Calculated properties

* c-Si, substitutional As atom, on 1 of 32 sublattice sites: PBEsol lattice constant a 5.440 Å, mean distance from the doped site to its 4 nearest neighbours 2.423 Å, change in volume per atom -0.030 %
* zirconium cobalt silicide Zr$_4$Co$_7$Si$_6$ [Im$\bar{3}$m, no. 229], substitutional Pt on the Co site (6-fold site), on 1 of 14 sublattice sites: PBEsol lattice constant a 7.689 Å, mean distance from the doped site to its 6 nearest neighbours 2.561 Å, change in volume per atom 1.252 %
* Be$_4$Se$_3$S [P$\bar{4}$3m, no. 215]: r2SCAN lattice constant a 5.089 Å
* titanium silicide TiSi, (010)-oriented slab, slab thickness of about 13 Å: PBE lattice constant a 3.645 Å, lattice constant b 3.802 Å, mean distance to the nearest neighbour 2.635 Å, height between the outermost atoms 10.66 Å
* intermetallic AgInSn [P3m1, no. 156]: PBE lattice constant a 3.385 Å, lattice constant c 7.268 Å, density 7.862 g/cm³, mean distance to the nearest neighbour 2.995 Å, shortest distance between two atoms 2.985 Å
* MgLa6In [Cm]: PBE lattice constant a 13.16 Å, lattice constant b 3.752 Å, lattice constant c 12.37 Å, density 5.978 g/cm³, mean distance to the nearest neighbour 3.411 Å, β of the conventional cell 117.8 °
* 2H-MoS2 [P63/mmc], Nb substituting for Mo, under +1% of biaxial strain in the (0001) plane, 12.5% Nb: PBE+D3(BJ) lattice constant a 3.179 Å, lattice constant c 11.91 Å, mean distance from the doped site to its 6 nearest neighbours 2.431 Å, change in volume per atom -1.023 %
* indium gallium antimonide InGaSb$_2$ [Pmn2$_1$, no. 31]: PBEsol lattice constant a 4.440 Å, lattice constant b 7.727 Å, lattice constant c 7.322 Å, density 5.659 g/cm³, mean distance to the nearest neighbour 2.686 Å, shortest distance between two atoms 2.637 Å
* C15 CsBi$_2$, substitutional Sb on the Bi site, on 1 of 16 sublattice sites: r2SCAN lattice constant a 9.738 Å, mean distance from the doped site to its 6 nearest neighbours 3.423 Å, change in volume per atom -0.619 %
* B2 AlRh [Pm-3m], Pt substituting for Rh, 6.25% Pt: PBEsol lattice constant a 2.978 Å, mean distance from the doped site to its 8 nearest neighbours 2.610 Å, change in volume per atom 0.577 %
* scandium indium nitride Sc$_5$InN$_6$ [C2/m, no. 12]: PBE lattice constant a 16.68 Å, lattice constant b 3.224 Å, lattice constant c 5.573 Å
* strontium iron arsenide SrFe$_2$As$_2$ [I4/mmm, no. 139]: PBE (remark: doubtful) lattice constant a 3.968 Å, lattice constant c 11.61 Å; vs lab value: a = 3.929, c = 12.317 Å